Calculated properties

[rev-vdW-DF2] BiSbSeTe2 (space group C2/m), sheet, 2 layers: hole mass (harmonic mean over directions) = 0.239 m_e
[LDA] AlInO3 (space group R32, no. 155) (remark: doubtful): hole mass (harmonic mean over directions) = 1.677 m_e
[PBEsol] Al3YF12 (space group Im-3m, no. 229) (remark: doubtful): hole mass (harmonic mean over directions) = 4.532 m_e
[PBE] ordered PbSe0.2Te0.8 (space group R-3m, no. 166) (remark: doubtful): hole mass (harmonic mean over directions) = 0.105 m_e
[vdW-DF-cx] Na2BrF (space group P4/mmm, no. 123): hole mass (harmonic mean over directions) = 1.771 m_e, shear modulus (Hill average) = 17.23 GPa, Young's modulus (Hill average) = 42.74 GPa, energy of mixing from NaF and NaBr in the Fm-3m structure = 208.1 meV/atom, Poisson's ratio (Hill average) = 0.240, longitudinal speed of sound in a polycrystal = 4.240 km/s
[PBE] AgYF4 (space group R-3m, no. 166) (remark: doubtful): hole mass (harmonic mean over directions) = 4.389 m_e
[r2SCAN] W2MoO9 (space group P-3m1, no. 164) (remark: doubtful): hole mass (harmonic mean over directions) = 1.665 m_e
[PBE+D3(BJ)] ordered In0.5Ga0.5Se (space group P63mc, no. 186): hole mass (harmonic mean over directions) = 0.135 m_e
[PBEsol] Ti3CdZnO8 (space group R3m, no. 160): hole mass (harmonic mean over directions) = 1.933 m_e, energy of mixing from Zn2Ti3O8 and Cd2Ti3O8 in the R-3m structure = 16.55 meV/atom
[PBEsol] SnSiGe2O8 (space group Immm, no. 71): hole mass (harmonic mean over directions) = 1.327 m_e, shear modulus (Hill average) = 116.8 GPa, Young's modulus (Hill average) = 298.1 GPa, highest zone-centre vibration of the computed cell = 849.7 cm⁻¹, energy of mixing from SnGeO4 and SiGeO4 in the Cmmm structure = 36.09 meV/atom
[PBE+D3(BJ)] Ga3Al3As2PSb3 (space group P31m): hole mass (harmonic mean over directions) = 0.152 m_e, energy of mixing from GaAlAsSb and GaAlPSb in the P3m1 structure = -1.520 meV/atom, shear modulus (Hill average) = 35.85 GPa, Young's modulus (Hill average) = 90.22 GPa, highest zone-centre vibration of the computed cell = 378.8 cm⁻¹, Poisson's ratio (Hill average) = 0.258
[PBEsol] Mg3CdSe2Te2 (space group Cmm2, no. 35): hole mass (harmonic mean over directions) = 0.364 m_e
[r2SCAN] SrTe2O6 (space group Cmcm, no. 63): hole mass (harmonic mean over directions) = 2.233 m_e, highest zone-centre vibration of the computed cell = 826.5 cm⁻¹
[PBEsol] ordered CaTe0.75Se0.25 (space group Pm-3m, no. 221): hole mass (harmonic mean over directions) = 0.310 m_e, shear modulus (Hill average) = 26.98 GPa, Young's modulus (Hill average) = 66.83 GPa, highest zone-centre vibration of the computed cell = 192.4 cm⁻¹, energy of mixing from CaTe and CaSe in the Fm-3m structure = 31.72 meV/atom, Poisson's ratio (Hill average) = 0.238
[PBE+D3(BJ)] Al3GaF12 (space group Im-3m) (remark: doubtful): hole mass (harmonic mean over directions) = 2.990 m_e
[r2SCAN+D3(BJ)] Ge2CO2 (space group I-4m2, no. 119): hole mass (harmonic mean over directions) = 0.640 m_e
[WC] InAgI2 (space group I4/mcm, no. 140): hole mass (harmonic mean over directions) = 0.325 m_e
[PBEsol] In2Te5 (space group I4/m, no. 87): hole mass (harmonic mean over directions) = 0.291 m_e, shear modulus (Hill average) = 15.26 GPa, Young's modulus (Hill average) = 36.37 GPa, elastic constant C11 = 42.32 GPa, elastic constant C12 = 3.48 GPa, elastic constant C13 = 8.44 GPa
[PBE] GaAl5As4Sb2 (space group Cm, no. 8) (remark: doubtful): hole mass (harmonic mean over directions) = 0.176 m_e
[r2SCAN] InScO3 (space group P-3m1, no. 164): hole mass (harmonic mean over directions) = 2.386 m_e
[PBEsol+D3(BJ)] In2Ga6P6SbAs (space group P1): hole mass (harmonic mean over directions) = 0.130 m_e
[rev-vdW-DF2] H4SnN2F2 (space group C2/m, no. 12) (remark: doubtful): hole mass (harmonic mean over directions) = 1.032 m_e
[PBE+D3] CdI2-type SnSe2, two-dimensional structure, 2 layers: hole mass (harmonic mean over directions) = 0.320 m_e
[r2SCAN] KNaBi8O12I2 (space group Immm) (remark: doubtful): hole mass (harmonic mean over directions) = 1.343 m_e
[PBE+D3(BJ)] Ge2SeS3 (space group Cm): hole mass (harmonic mean over directions) = 1.547 m_e, energy of mixing from GeSe2 and GeS2 in the Ibam structure = 3.090 meV/atom
[PBEsol] Al3Ga3As2N4 (space group Cm, no. 8) (remark: doubtful): hole mass (harmonic mean over directions) = 0.833 m_e
[GLLB-SC] Mo2S3Se (space group Cm), sheet, 1 layer: hole mass (harmonic mean over directions) = 0.584 m_e
[non-SCC DFTB+LJ (tight binding)] 3R-MoS2 (space group R3m, no. 160): hole mass (harmonic mean over directions) = 0.688 m_e [experiment: MoS2 (2H, P63/mmc): hole mass = 0.8 m_e (in the basal plane, 20 K, ARPES)]
[revTPSS] GaSc2N3 (space group I4/mmm, no. 139): hole mass (harmonic mean over directions) = 0.337 m_e
[PBE] In4Ga6ScAlN12 (space group Cm) (remark: doubtful): hole mass (harmonic mean over directions) = 0.324 m_e
[PW91] Zn2SnSiN4 (space group Pc): hole mass (harmonic mean over directions) = 0.519 m_e
[LDA] TaYBr2Cl6 (space group P1, no. 1) (remark: doubtful): hole mass (harmonic mean over directions) = 2.172 m_e